Computed values

In the lab, K2PdCl4 (P4/mmm) shows a volume of 28.77 Å³/atom (diffraction). According to GGA-PBEsol, potassium tetrachloropalladate(II) (K2PdCl4) [P4/mmm] has a volume of 28.6 Å³ per atom.

In the lab, SrHg (Pm-3m) shows a volume of 30.16 Å³/atom (diffraction). According to DFT-LDA, SrHg [Pm-3m] has a volume of 28.6 Å³ per atom.